Simulation summary

formula, symmetry, system, method, remark, theoretical band gap [eV], experimental value
AgHg2InSe2S2, Fmm2, -, CAM-B3LYP, -, 3.08, -
Ti3Ag2, "I4/mmm, #139", -, HISS, -, 0.00, -
Pb3Cd2Te5, R-3m, -, r²SCAN+rVV10, -, 0.22, -
Rb2SnH5F, "I4mm, #107", +1.5% strain applied along the [100] axis, DD-r²SCANH, -, 4.49, -
C8H7NO2, "P21, #4", -, r²SCAN+D4, -, 2.72, -
Y4C3, "I-43d, #220", at 3 GPa, evGW@r²SCAN, -, 0.79, -
ScNb2O6, "P21, #4", -, HSE06, -, 0.00, -
Al8SiCN4S2, "Amm2, #38", -, r2SCAN, -, 0.00, -
cadmium diphosphide, "Pna21, #33", -, HSE06, -, 2.13, CdP2 (phase not stated): band gap = 2.02 eV
ScInB2O6, "R-3, #148", -, r2SCAN, -, 4.83, -
Sc2Rh4ZnIn, "R-3m, #166", -, r2SCAN, -, 0.00, -
HgSb2SeSCl2, "Cm, #8", +2% biaxial (100) strain at constant perpendicular cell length, evGW0@r²SCAN, -, 2.40, -
Ti5Al2C3, R-3m, "+2% uniaxial strain along [11-20], other dimensions held", HISS, -, 0.00, -
BaMn2In2, "I4/mmm, #139", -, HSE06, -, 0.00, -
Li2ZnGeS4, C2, -, evGW@r²SCAN, -, 5.06, "Li2ZnGeS4 (α, orthorhombic): band gap = 4.07 eV"
V2TaNbO8, Cmm2, spins alternating (110) planes, r²SCAN+rVV10, -, 0.00, -
CaRhO6Br, "P312, #149", -, HSE06, -, 2.58, -
Mo6Ni7, "R-3m, #166", "under uniaxial strain of +3% in the [1-100] direction, other dimensions fixed", r2SCAN, -, 0.00, -
Ba2ZrTiN4, "P4mm, #99", -, HSE06, -, 1.92, -
Ga4Al3NSb6, "R3m, #160", -, EV93, -, 0.00, -
SrB2PbO6, "R-3, #148", -, HSE06, -, 3.56, -
Cu2SnS2Te, "Imm2, #44", -, r2SCAN, doubtful: the gap is so narrow that the bands may be crossed or inverted, 0.14, -
Ag7AuCd2Sb, Cm, -, HSE06, -, 0.00, -
Ba3In2O6, I4/mmm, -0.75% uniaxial strain along [100], HSE06, -, 2.11, "unstrained Ba3In2O6 (tetragonal, I4/mmm): band gap = 2.8 eV (powder)"